Calculated properties

| Formula | Symmetry | System | Functional | Remark | Calculated electronic band gap [eV] | expt. |
|---|---|---|---|---|---|---|
| LaInSeTe | R3m | - | BLYP | - | 1.5 | - |
| K2TeBrCl5 | I4mm | -1.2% uniaxial strain parallel to [100] | evGW0@r2SCAN | - | 4.1 | - |
| ScIn2Al2Sb5 | R3m | - | HSE06 | - | 0.9 | - |
| MgScBi | P4/nmm | - | PBEsol | - | 0.0 | - |
| B2Al3N4P | I-4m2 | - | PBEsol+D3(BJ) | - | 0.8 | - |
| RbK3Ga4H4 | Pm | - | r2SCAN+D3(BJ) | - | 0.0 | - |
| CdTiSi2O7 | C2 | - | QSGW | - | 6.4 | - |
| YZnIn | P6_3/mmc | - | HSE06 | - | 0.0 | - |
| beta-silver gallium oxide | - | +1% equibiaxial strain in (100), other strain components zero | HSE06 | - | 1.8 | unstrained AgGaO2 (Pna21): band gap = 2.19 eV (powder) |
| C12H28NiP2Se4 | P2_1/c | P = 3 GPa | optB88-vdW | - | 1.0 | - |
| Hg2CdSn2S5 | R3m | keeping the Pb2CdSn2S5 lattice | HSE06 | doubtful: the cells may differ in a second way, such as a distortion that only some of them made, so their differences needn't come from the stated change | 0.4 | - |
| Bi2WO6 (bismuth tungstate) | Aea2 | - | HSE06 | - | 3.5 | - |
| vacancy-ordered double perovskite rubidium hexachloroplatinate | Fm-3m | +1% isotropic strain within the (001) plane | HSE06 | - | 3.3 | - |
| TiMo2S6 | P-31m | keeping the TiSn2S6 lattice | HSE06 | - | 0.0 | - |
| Cd2Al2Se3Te2 | P-3m1 | on the lattice of Mg2Al2Se3Te2 | vdW-DF | - | 1.1 | - |
| TiTa2VS8 | P2/m | - | PBEsol+DMFT | - | 0.0 | - |
| InCuFe2S4 | I-42m | on the lattice of InCuFe2Se4 | OFR2 | - | 0.0 | - |
| SrCaFeSnO6 | F-43m | - | LDA (VWN) | - | 0.0 | - |
| BaSrTiRuO6 | F-43m | +1.5% uniaxial strain parallel to [111] | PBEsol+DMFT | - | 0.0 | - |
| NbWPtCu | Pmm2 | - | HSEsol | - | 0.0 | - |
| Ba2InAsP | P2_1/m | P = 0.5 GPa | r2SCAN | - | 0.0 | - |
| MoTlOCl4 | C2 | +3% uniaxial strain parallel to [001] | r2SCAN | - | 0.7 | - |
| C4Br4S3 | P-1 | keeping the C4Cl4S3 lattice | rVV10 | - | 0.9 | - |
| Ta4Nb2C3 | P3m1 | - | HISS+SOC | - | 0.0 | - |
| Mg4In3Sn | P4/mmm | - | HSE06 | - | 0.0 | - |
| PbS | P63mc | - | r2SCAN-L | - | 0.6 | PbS (Fm-3m): band gap = 0.41 eV (powder, diffuse reflectance) |
| Pb4SnSTe4 | I4mm | - | TM | - | 0.3 | - |
| V2Pt3S6Se4 | P3m1 | keeping the Nb2Pt3S6Se4 lattice | HSE06+D3(BJ) | - | 0.0 | - |
| In6P4AsSb | P3m1 | -3% isotropic strain within the (0001) plane | r2SCAN | - | 0.0 | - |
| AgCu4 | P42/m | - | PBEsol | - | 0.0 | - |
| Al4SiC4 | P63mc | - | HSEsol | - | 1.9 | band gap = 2.4 eV (hexagonal, single crystal, UV-Vis-NIR transmittance) |
| Sn3Ge2Si7 | P3m1 | -1% isotropic strain within the (11-20) plane | HSE06 | - | 0.6 | - |